formula & space group & functional & remark & B/G ratio & longitudinal speed of sound [km s⁻¹] & speed of sound (transverse waves) [km s⁻¹] & average speed of sound [km s⁻¹] & θD [K] & lower limit of lattice thermal conductivity [W/mK] & observed \\
\hline
Y₄CuO₇ & C2/m & r2SCAN & - & 2.42 & 6.23 & 3.22 & 3.60 & 458 & 1.3 & - \\
CoOs(NH₃)₆(SCN)₆ & P1̄ & r²SCAN+rVV10 & - & 3.27 & 3.66 & 1.71 & 1.92 & 254 & 0.78 & - \\
HfTiFe₂ & Fm3̄m & r2SCAN & metallic, and in good metals electrons carry most of the heat & 1.84 & 5.74 & 3.22 & 3.59 & 443 & 1.2 & - \\
TbPd2Ge2 & I4/mmm & r2SCAN & metallic, and in good metals electrons carry most of the heat & 3.08 & 4.35 & 2.07 & 2.33 & 264 & 0.68 & - \\
ZrTiO₄ (zirconium titanate) & P2₁2₁2 & r2SCAN & - & 2.55 & 8.01 & 4.06 & 4.56 & 603 & 1.8 & - \\
chalcopyrite magnesium germanium diphosphide & - & r2SCAN & - & 2.04 & 6.29 & 3.42 & 3.82 & 406 & 0.93 & - \\
KCa(CO₃)F (potassium calcium fluorocarbonate) & P6̄m2 & r2SCAN & - & 1.90 & 6.20 & 3.45 & 3.84 & 471 & 1.2 & - \\
Na₂SrZnSb₂ & Pmc2₁ & r²SCAN+rVV10 & - & 1.85 & 3.65 & 2.04 & 2.28 & 224 & 0.47 & - \\
Sr₄Pt₂Cu & R3̄m & r2SCAN & metallic, and in good metals electrons carry most of the heat & 2.37 & 3.06 & 1.59 & 1.78 & 174 & 0.37 & - \\
zinc-blende ZnSe & F-43m & r2SCAN & - & 2.16 & 4.47 & 2.39 & 2.67 & 280 & 0.64 & longitudinal speed of sound 4.58 km/s, transverse speed of sound 2.46 km/s, Debye temperature 276 K (calorimetric, T→0 limit from published cryogenic heat capacities) \\
Co₅Ni₃Al₁₈ & Cm & r2SCAN & metallic, and in good metals electrons carry most of the heat & 1.43 & 7.76 & 4.67 & 5.16 & 644 & 1.7 & - \\
HfNbMnFe & P4mm & r2SCAN & metallic, and in good metals electrons carry most of the heat & 2.06 & 5.36 & 2.91 & 3.25 & 394 & 1.0 & - \\
Sc₆SeS₅ & C2/m & r2SCAN & metallic, and in good metals electrons carry most of the heat & 1.82 & 6.73 & 3.79 & 4.22 & 478 & 1.2 & - \\
6H-plumbous iodide & - & r²SCAN+rVV10 & - & 2.08 & 1.98 & 1.07 & 1.19 & 102 & 0.19 & PbI2 (CdI2 type, P-3m1): longitudinal speed of sound 1.975 km/s (298 K, Hill average from single-crystal constants, Brillouin scattering), transverse speed of sound 1.03 km/s (298 K, Hill average of single-crystal elastic constants, Brillouin scattering), Debye temperature 99.4 K (298 K, from elastic constants, Hill average from single-crystal constants, Brillouin scattering) \\
double perovskite calcium magnesium tungstate & - & r2SCAN & - & 1.73 & 6.94 & 3.97 & 4.41 & 580 & 1.6 & - \\
Gd₇LuO₁₂ & I2₁2₁2₁ & r2SCAN & - & 2.39 & 5.34 & 2.77 & 3.10 & 370 & 0.97 & - \\
Sc₅PdZn₄ & P4/mmm & r2SCAN & metallic, and in good metals electrons carry most of the heat & 1.82 & 5.34 & 3.01 & 3.35 & 378 & 0.91 & - \\
Ni₄RhPd₄ & I4/mmm & r2SCAN & metallic, and in good metals electrons carry most of the heat & 2.66 & 5.23 & 2.62 & 2.94 & 371 & 1.0 & - \\
AgAl(SeO4)2 & C2/m & r2SCAN & - & 1.79 & 4.51 & 2.55 & 2.84 & 359 & 0.97 & - \\
G-phase Ta₆Ni₁₆Si₇ & - & r2SCAN & metallic, and in good metals electrons carry most of the heat & 1.90 & 6.31 & 3.51 & 3.90 & 509 & 1.4 & - \\
antiperovskite Sr3SnO & Pm-3m & r²SCAN+rVV10 & - & 1.22 & 4.65 & 2.91 & 3.20 & 318 & 0.65 & - \\
Er₂Ni₂₁B₆ & Fm3̄m & r2SCAN & metallic, and in good metals electrons carry most of the heat & 2.58 & 6.03 & 3.05 & 3.42 & 470 & 1.4 & - \\
V₁₃Ga₃ & Amm2 & r2SCAN & metallic, and in good metals electrons carry most of the heat & 1.95 & 6.05 & 3.34 & 3.72 & 462 & 1.2 & - \\
BaMgZn & P-62m & r2SCAN & metallic, and in good metals electrons carry most of the heat & 2.53 & 3.05 & 1.55 & 1.74 & 165 & 0.35 & - \\
Ba2Ag5Ga5 & Amm2 & r2SCAN & metallic, and in good metals electrons carry most of the heat & 2.21 & 3.54 & 1.88 & 2.10 & 223 & 0.52 & - \\
Pd₃AuSb₆Te₂ & R3̄ & r2SCAN & metallic, and in good metals electrons carry most of the heat & 2.45 & 3.96 & 2.04 & 2.28 & 235 & 0.54 & - \\
Sr2AuZnSn2 & P-6m2 & r2SCAN & metallic, and in good metals electrons carry most of the heat & 1.82 & 3.49 & 1.97 & 2.19 & 212 & 0.44 & - \\
cubic CsHgCl₃ & Pm3̄m & r²SCAN+rVV10 & - & 2.65 & 3.36 & 1.69 & 1.89 & 182 & 0.39 & - \\
BaSrNi₃ & P3m1 & r²SCAN+rVV10 & metallic, and in good metals electrons carry most of the heat & 2.66 & 3.29 & 1.65 & 1.85 & 186 & 0.42 & - \\
Rh₈Zn₅B₄ & Cmmm & r2SCAN & metallic, and in good metals electrons carry most of the heat & 2.51 & 5.83 & 2.97 & 3.33 & 434 & 1.3 & - \\
LaCoCuSi₂ & I4̄m2 & r2SCAN & metallic, and in good metals electrons carry most of the heat & 1.42 & 5.94 & 3.58 & 3.95 & 460 & 1.1 & - \\
LiGaGe & P6₃mc & r2SCAN & - & 1.27 & 5.07 & 3.15 & 3.47 & 401 & 0.95 & - \\